Calculated properties

## hexagonal AgScO2 (P6_3/mmc)
r²SCAN+rVV10 results
computed VBM–CBM gap: 2.5 eV
measured: AgScO2 (R-3m): optical gap 3.8 eV (powder, diffuse reflectance)

## hexagonal La3ZnAlS7 (P6_3)
r2SCAN results
computed VBM–CBM gap: 2.7 eV

## tetragonal MnIrO4 (I4_1md)
r²SCAN+rVV10 results
computed VBM–CBM gap: 0.1 eV

## orthorhombic Al5Sb3Te3 (Pmm2)
an optimally tuned hybrid with spin-orbit coupling results
computed VBM–CBM gap: 1.8 eV